DFT results

Compound  Symmetry  Case  measured  Theory  Remark  Result
2H-copper indium oxide  -  +3% uniaxial strain parallel to [0001]  -  PBEsol  -  calculated band gap 0.17 eV
MoW₂ZrN₄  P2/m  -1% (001) biaxial strain  -  PET-OMAD-S (machine-learned potential)  -  atomic volume 10.2 Å3/atom
MoW₃Se₅Te₃  Pm  applied [010]–[001] shear of +5.4%  -  PBE+D3(BJ)  doubtful  effective mass of electrons 0.52 m0
Ta3NbN4  C2/m  -  -  PET-OMat-S (machine-learned potential)  -  atomic volume 10.8 Å3/atom
NiCoRuSi₆  P3m1  +1% uniaxial strain parallel to [11-20]  -  PBE  -  unit-cell edge length a 3.855 Å; lattice constant c 9.585 Å; density 5.173 g/cm^3; avg. NN distance r_NN 2.337 Å; min. Ru–1NN distance 2.398 Å; d_max from Ru to its first coordination shell 2.511 Å
Pt  Fm-3m  -  bulk modulus = 278 GPa  rev-vdW-DF2  -  B_0 265 GPa
In2TeSe  P4/mmm  -  -  PET-MAD-S 1.6 (machine-learned potential)  -  lowest optical phonon frequency at Γ (imaginary shown as negative) -70.38 cm^-1
Cu₃AgNi₂  Pm  -  -  EAM (force field)  without LO-TO splitting  highest optical phonon frequency at Γ 266 cm^-1
Bi₂Pt₃Se₂  I2₁3  +2% uniaxial deformation along [110], cell otherwise fixed  -  PBE  -  electronic density of states near the Fermi level (within about 0.4 eV) 0.284 states/eV per atom; total energy per atom referenced to zero strain 2.316 meV atom⁻¹; longitudinal stress in uniaxial tension (+) or compression (−) 1.575 GPa
tin(IV) sulfide  I-42d  -  -  MACE-MPA-0 (machine-learned potential)  -  elastic stiffness coefficient c44 13.93 GPa; polycrystalline Poisson's ratio ν (Hill average) 0.211; v_L (polycrystal) 2.468 km/s; isotropic aggregate V_S 1.493 km/s; elastic Debye temperature θ_D 158.6 K
Al4NAs2Sb  R3m  -  -  HSE06+D3(BJ)  -  calculated band gap 0.00 eV
Sn₂ZrPb₃O₉  Pmm2  -  -  SevenNet-l3i5 (machine-learned potential)  -  lowest optical phonon frequency at Γ (imaginary shown as negative) -57.96 cm^-1
TiZrBa₂O₆  P4/mmm  -2.4% biaxial (100) strain at constant perpendicular cell length  -  PBEsol  -  avg. NN distance r_NN 2.136 Å; min. Zr–1NN distance 2.004 Å; d_max from Zr to its first coordination shell 2.075 Å
Cu₅Mg₃  C222  -  -  PBEsol  -  unit-cell edge length a 5.281 Å; b-axis lattice constant 7.896 Å; lattice constant c 5.324 Å; density 5.843 g/cm^3; avg. NN distance r_NN 2.612 Å; min. Mg–1NN distance 2.583 Å
Ta4Mo2RuCo  R-3m  +2% biaxial strain in the (0001) plane  -  MACE-MPA-0 (machine-learned potential)  -  total energy per atom referenced to zero strain 16.28 meV atom⁻¹; mean in-plane stress (negative in compression) 7.989 GPa
zinc blende Si₀.₅Ge₀.₅  F-43m  -  -  PET-OMAD-S (machine-learned potential)  -  B_0 77 GPa
Ga₂Fe₃V₃C₂  P-4m2  -  -  PBE  -  calculated band gap 0.00 eV
rock-salt NbC  Fm-3m  -  bulk modulus = 281 GPa (powder, synchrotron X-ray diffraction in a diamond anvil cell to 38 GPa)  r2SCAN  -  B_0 311 GPa
ordered Ta₀.₅Nb₀.₅C  P-6m2  in the TaNbN₂ lattice  -  PET-OMAD-S (machine-learned potential)  without LO-TO splitting  highest optical phonon frequency at Γ 769 cm^-1
AlIn₅N₆  P-4m2  +2.25% (001) biaxial strain  -  r2SCAN  -  unit-cell edge length a 3.531 Å; lattice constant c 14.29 Å; density 6.386 g/cm^3; avg. NN distance r_NN 2.115 Å; min. N–1NN distance 1.964 Å; d_max from N to its first coordination shell 2.171 Å
ordered In₀.₅Al₀.₅N  Cm  +1.6% (001) biaxial strain  -  PBE  -  directional harmonic mean hole mass ⟨1/m_h*⟩⁻¹ 0.509 m0
VTaCSi  R3m  -  -  PET-OMAD-S (machine-learned potential)  -  atomic volume 12.5 Å3/atom
GaAl5Sb6  Cm  -  -  PBEsol  -  atomic volume 29.2 Å3/atom
cubic lithium bismuthide  -  -  a = 6.708 Å (powder, X-ray diffraction), density = 5.03 g/cm³ (cubic, X-ray)  r2SCAN  -  unit-cell edge length a 6.682 Å; density 5.116 g/cm^3; avg. NN distance r_NN 2.893 Å
MnLa₂SiO₆  P-1  -  -  PBE  not the ground state  E_f -2.80 eV/atom
kesterite Cu2ZnSnSe4  I-4  -  formation enthalpy = -392 kJ/mol, or -0.5079 eV/atom (calorimetry of direct synthesis from the elements)  PBE  -  E_f -0.40 eV/atom
Al₇CoTi₄  Pmmm  -  -  r2SCAN  not the ground state; doubtful  atomic volume 15.3 Å3/atom
Cd₆S₂Se₃Te  P31m  -  -  WC  -  calculated smallest direct gap 0.691 eV
NbHf₂AlO₈  I-4  -  -  r2SCAN  -  atomic volume 10.5 Å3/atom
Ag₃Ir₃Sb₂  P4mm  -  -  r2SCAN  doubtful: it includes the strain energy of another functional's geometry  E_f 0.21 eV/atom
TiWO5  Pmn21  -  -  LDA  -  E_f -2.80 eV/atom
Bi₃Sn₃Th₂  R-3m  -1.5% uniaxial strain parallel to [0001]  -  PBEsol  -  total energy per atom referenced to zero strain 1.753 meV atom⁻¹; longitudinal stress in uniaxial tension (+) or compression (−) -1.451 GPa